First-principles data

| Crystal | Space group | Method | Result | experimental value |
|---|---|---|---|---|
| Na₈OBr₃Cl₃ | R-3m | r²SCAN+rVV10 | mean Bader basin volume V_Bader of Na 9.4 Å^3; mean Bader basin volume V_Bader of O 23.1 Å^3; mean Bader basin volume V_Bader of Br 42.3 Å^3; mean Bader basin volume V_Bader of Cl 37.0 Å^3 | - |
| Rb₂SnBr₃Cl | Immm | r²SCAN+rVV10 | m_e* along b 0.070 mₑ; effective electron mass in the a direction 0.96 mₑ | - |
| Ni₄Rh | I4/mmm | r²SCAN | incompressibility 224 GPa | - |
| Rb3TcN3 | P21/c | r²SCAN | energy above the convex hull 0.0 meV atom⁻¹; atomisation energy per atom 3.61 eV/atom; mass density 4.32 g/cm³ | - |
| Sr₂PdTiO₆ | P2₁/c | r²SCAN | m_e* (DOS) 2.7 mₑ; effective density of states in the conduction band at 300 K 1.1e+20 cm⁻³; spacing of the two lowest CBs 0.00 eV; hole effective mass 3.7 mₑ; m_h* (DOS) 11 mₑ; effective density of states for holes at T = 300 K 9e+20 cm⁻³ | - |
| Ba₆BiSb₂P | P2₁/c | r²SCAN+rVV10 | Ba 5p electron count per atom (filled states) 6.0; centroid of the occupied Ba 5p PDOS (E_VBM = 0) -13.31 eV; Bi 6s electron count per atom (filled states) 1.8; centroid of the occupied Bi 6s PDOS (E_VBM = 0) -9.12 eV; Bi 6p electron count per atom (filled states) 5.0; centroid of the occupied Bi 6p PDOS (E_VBM = 0) -0.56 eV | - |
| Ba₂Pd₅P | I4mm | r²SCAN | bare Drude plasma energy 2.90 eV; lowest bare plasma energy over all polarisations 1.00 eV; α_s (opaque sample) 55 %; daylight transmission at 10 nm thickness 33 %; spectral width of the hyperbolic regime 0.13 eV; mean interband ε″ (800–2500 nm) 13 | - |
| Hf₃Zr₃CrBi₂ | P-62m | r²SCAN | magnetization 0.15 T; spin polarization P at the Fermi energy 20 % | - |
| BiAuIn₄Se₈ | R3m | r²SCAN+rVV10 | electric field gradient V_zz at Bi -6.68 ×10²¹ V/m²; EFG asymmetry (Bi) 0.00; abs(C_Q) for Bi 68.2 MHz; highest Bi NQR frequency 11.4 MHz | - |
| CaV₂O₄ | P1 | r²SCAN+U | elastic stiffness C44 41.1 GPa; elastic stiffness C55 33.6 GPa; elastic stiffness C66 47.7 GPa; elastic stiffness C14 24.3 GPa; elastic stiffness C15 7.1 GPa; elastic stiffness C16 -8.4 GPa | - |
| LiBaYBr₆ | P-31c | r²SCAN+rVV10 | shortest Li–Br bond length 2.74 Å; shortest Y–Br bond length 2.79 Å; shortest Ba–Br bond length 3.21 Å | - |
| LiNb₃O₈ | P2₁/c | GW (G0W0@r²SCAN) | calculated bandgap energy 4.83 eV | band gap = 3.89 eV (powder, optical absorption edge) |
| Tl₄ZrS₄ | P-1 | r²SCAN+rVV10 | electron effective mass at 18° from the c axis 0.53 mₑ; electron effective mass along a direction 23° from [1−10] 0.82 mₑ; electron mass in a direction 31° away from the perpendicular to the b–c plane 2.4 mₑ | - |
| BaLaMnTe4 | P21/m | r²SCAN+rVV10 | elastic stiffness C11 62.6 GPa; elastic stiffness C12 20.0 GPa; elastic stiffness C13 22.2 GPa; elastic stiffness C22 76.3 GPa; elastic stiffness C23 19.7 GPa; elastic stiffness C33 58.7 GPa | - |
| LaYSb | I4/mmm | r²SCAN+rVV10 | ΔH_f -1.02 eV/atom | - |
| Tl₂Sc₂PaS₆ | C2/m | r²SCAN+rVV10 | magnitude of the Pa spin magnetic moment with spin-orbit coupling 0.77 Bohr magnetons; total m_s (with SOC) 0.92 μB per formula unit | - |
| Ag₄CuTe₃Se₈ | C2/m | r²SCAN | mean atoms-in-molecules (AIM) charge on Ag 0.36 e; mean atoms-in-molecules (AIM) charge on Cu 0.54 e; mean atoms-in-molecules (AIM) charge on Te 0.60 e; mean atoms-in-molecules (AIM) charge on Se -0.47 e | - |
| Sc2TiSnC | P4/mmm | r²SCAN | incompressibility 116 GPa | - |
| ZnSn2Se4 | C2 | r²SCAN+rVV10 | energy above the convex hull 112 meV atom⁻¹; atomisation energy per atom 3.23 eV/atom; mass density 5.14 g/cm³; formation enthalpy with spin-orbit coupling -0.447 eV/atom | - |
| Sc₃SiSe₂ | Immm | r²SCAN | Sc 3d electron count per atom (filled states) 1.9; centre of gravity of the occupied Sc 3d states with respect to the Fermi energy -3.02 eV; Si 3p electron count per atom (filled states) 3.4; centre of gravity of the occupied Si 3p states with respect to the Fermi energy -2.19 eV; Se 4p electron count per atom (filled states) 4.8; centre of gravity of the occupied Se 4p states with respect to the Fermi energy -4.78 eV | - |
| Sr3MnSn2O9 | P-3m1 | r²SCAN+U | electric field gradient V_zz at Mn 0.33 ×10²¹ V/m²; EFG asymmetry (Mn) 0.03; abs(C_Q) for Mn 2.66 MHz; highest Mn NQR frequency 0.797 MHz; electric field gradient V_zz at Sn -0.38 ×10²¹ V/m²; EFG asymmetry (Sn) 0.03 | - |
| Rh4AgIn5 | P4/mmm | r²SCAN | mean atoms-in-molecules (AIM) charge on Rh -0.70 e; mean atoms-in-molecules (AIM) charge on Ag -0.32 e; mean atoms-in-molecules (AIM) charge on In 0.62 e | - |
| FrLi₃S₂ | C2/m | HSE06 | calculated minimum direct band gap 3.76 eV; calculated E_g (with SOC) 3.72 eV; calculated direct gap E_g,dir with spin-orbit coupling included 3.72 eV | - |
| Li₃Cu₂FeO₆ | C2/m | r²SCAN+U | ΔH_f -1.53 eV/atom | - |